Simulation summary

Compound & Space group & Functional & Result & expt. \\
\hline
intermetallic ThRhAu & P4/nmm & GGA-PBE & crystallographic density D_x 13.83 g/cm³; ΔE vs. competing phases -26 meV atom⁻¹; cohesive energy 5.83 eV/atom; electronic DOS g(E_F) 0.49 per eV per atom & - \\
K₃H (potassium hydride) & P3̄m1 & r2SCAN+rVV10 & formation energy per atom -0.08 eV/atom & - \\
As2 Se3 & C2 & r2SCAN+rVV10 & formation energy per atom -0.12 eV/atom & As2 Se3 (P21/c): formation enthalpy -85.9 kJ/mol (at 298 K, by fluorine combustion calorimetry) \\
O1 S1 Sn2 & P4/nmm & r2SCAN meta-GGA & conduction-band effective mass 0.38 m0 & - \\